Compound	Space group	Case	Functional	Remark	Result	experimental value
BaScPt₂Zn	I4̄m2	-	GGA-PBEsol	-	electrical resistivity at 300 K 29.5 micro-ohm cm	-
Ti₅Nb	Cmmm	-	HSE	-	atomic volume 17.4 A^3/atom	-
Ti₂TaCN₂	Imm2	-	GGA-PBEsol	-	bulk modulus B 305 GPa	-
NbMoCu₆	P4/mmm	-	GGA-PBEsol	without LO-TO splitting	ω_max(Γ) 260 cm-1	-
Ge3S5Te	P31m	-	rSCAN	doubtful: it includes the strain energy of another functional's geometry	E_f -0.17 eV/atom	-
Cu₂GaBS₄	I4̄	-	LC-ωPBE	-	lowest zone-center optical phonon frequency (negative if imaginary) 93.13 cm-1	-
GeBiF₅	C2/c	-	HSE	-	calculated lowest direct bandgap 4.049 eV	-
MgLa₂VO₆	R3̄	-	r²SCAN	without LO-TO splitting	ω_max(Γ) 728 cm-1	-
1T-vanadium(IV) selenide	P3̄m1	strained +4.5% in shear between [11̄00] and [112̄0]	HISS	doubtful: the cells may be in different spin or electronic states, so their differences needn't come from the stated change	net magnetization 0.37 μB/atom	-
CaY2Pt2Au	I4mm	-	MS-B86bl	-	density of electronic states g(E) within roughly 0.4 eV on either side of the Fermi level 0.544 states/eV per atom; energy of mixing ΔE_mix (reference states: CaY₂Au₃ and CaY₂Pt₃, both in space group P4/mmm) 5.184 meV atom⁻¹	-
Hg5S4Te	P3m1	-	GGA-PBEsol	-	atomic volume 27.1 A^3/atom	-
InAl₂BN₄	P4̄2m	at 2.5 GPa	PET-OMAD-S+D3(BJ) (machine-learned potential)	-	isotropic average of the lattice thermal conductivity tensor at room temperature 57.79 W/mK; lattice thermal conductivity perpendicular to the c axis at room temperature 60.52 W/mK; lattice thermal conductivity in the c direction at room temperature 52.34 W/mK; κl,avg (300 K, no isotope scattering) 58.40 W/mK	-
CuAlS₂ (copper aluminum sulfide)	P4₂/m	-	r2SCAN+D4	-	εs 5.8	CuAlS2 (I-42d): static permittivity = 7
Tl₃VSe₃S	R3m	-	GGA-PBEsol	-	hole eff. mass (directional harmonic avg.) 0.709 m0; Hill shear modulus 8.47 GPa; E_VRH 23.03 GPa; highest zone-center phonon frequency of the computed cell 465.3 cm-1; energy of mixing ΔE_mix (reference states: Tl₃VS₄ and Tl₃VSe₄, both in space group I4̄3m) -1.388 meV atom⁻¹; Poisson's ratio from the Hill-averaged bulk and shear moduli 0.360	-
InGa₂Al₃P₆	P4̄m2	at 1.5 GPa	GGA-PBEsol	without LO-TO splitting	ω_max(Γ) 464 cm-1	-
Lu₂Zr₂S₇	Fd3̄m	-	GGA-PBEsol	doubtful: the gap is so narrow that the bands may be inverted	hole eff. mass (directional harmonic avg.) 0.242 m0	-
Ga4B3Sb7	R3m	-	r2SCAN+D3(BJ)-ATM	-	density of electronic states g(E) within roughly 0.4 eV on either side of the Fermi level 0.051 states/eV per atom	-
YNi₄Ge	Cmmm	-	HISS	-	calculated VBM–CBM gap 0.00 eV	-
AuCd	Pnma	on the lattice of AuGa	GGA-PBEsol	-	lowest zone-center optical phonon frequency (negative if imaginary) 46.27 cm-1	-
Sr₂MnSnO₆	I4/m	using the Sr₂TiSnO₆ cell parameters	r²SCAN	-	avg. NN distance rNN 2.086 Å; ⟨d⟩ from the Mn site to its 6 NNs 1.934 Å	-
Co₈Sn	I4/mmm	-	AM05	-	net magnetization 1.30 μB/atom	-
RbKSe	Pnma	-	r2SCAN+D3(BJ)-ATM	-	E_f -1.32 eV/atom	-
2H delafossite silver aluminum oxide	-	biaxially strained by +1.5% in the (112̄0) plane, cell otherwise fixed	r2SCAN+D3(BJ)	-	strain energy per atom 7.209 meV atom⁻¹; ⟨σ∥⟩ (tension positive) 6.801 GPa	-
ordered Ga₀.₅Al₀.₅P	P4̄m2	strained +4.5% in shear between [100] and [001]	r²SCAN	-	strain energy per atom 8.991 meV atom⁻¹; shear stress component 3.149 GPa	-